Simulation summary

[DFT-HSE06] LuPdCuSn (F-43m), lattice parameters set to ScPdCuSn values (remark: without LO-TO splitting): highest-frequency Γ mode without LO–TO splitting = 160 cm-1
[DFT-r2SCAN] In4AlP3Sb2 (Imm2), at 4 GPa (remark: without LO-TO splitting): highest-frequency Γ mode without LO–TO splitting = 391 cm-1
[SevenNet-0+D3(BJ) (machine-learned potential)] CaLaZnSbO6 (Cm) (remark: without LO-TO splitting): highest-frequency Γ mode without LO–TO splitting = 683 cm-1
[GFN1-xTB (tight binding)] Be3ZnSe4 (P-43m), under 10 GPa pressure (remark: without LO-TO splitting): highest-frequency Γ mode without LO–TO splitting = 629 cm-1
[DFT-PBEsol] CaC2N2Se2 (C2/c), uniaxial [010] strain of +3.6%, laterally clamped (remark: without LO-TO splitting): highest-frequency Γ mode without LO–TO splitting = 2015 cm-1
[PET-OMAD-S (machine-learned potential)] MgTi2C (R-3m) (remark: without LO-TO splitting): highest-frequency Γ mode without LO–TO splitting = 679 cm-1
[DFT-PBEsol] ordered CaAs0.25P2.75 (P1) (remark: without LO-TO splitting): highest-frequency Γ mode without LO–TO splitting = 454 cm-1
[DFT-r2SCAN] HfSnO4 (Cmmm), biaxial ε∥ = -1.5%, (001) plane (remark: without LO-TO splitting): highest-frequency Γ mode without LO–TO splitting = 812 cm-1
[PET-OMat-S (machine-learned potential)] ScIrGa2 (Cmcm), under uniaxial strain of -1.5% in the [010] direction (remark: without LO-TO splitting): highest-frequency Γ mode without LO–TO splitting = 227 cm-1
[DFT-HSE06] L10 NiFe (P4/mmm), +1.5% biaxial strain in (110), no Poisson relaxation (remark: doubtful: it relaxed to a cell whose proportions differ from the given one's by over 8%; without LO-TO splitting): highest-frequency Γ mode without LO–TO splitting = 241 cm-1
[rev-vdW-DF2] 2H-WS2, under uniaxial strain of -1.5% in the [1-100] direction (remark: without LO-TO splitting): highest-frequency Γ mode without LO–TO splitting = 432 cm-1; vs observed: unstrained WS2 (P63/mmc): highest zone-centre phonon 438.3 cm⁻¹ (powder, 300 K, infrared reflectance)
[rVV10] Au2GeTe3 (Cmc2_1), lattice parameters set to Au2SiTe3 values (remark: without LO-TO splitting): highest-frequency Γ mode without LO–TO splitting = 223 cm-1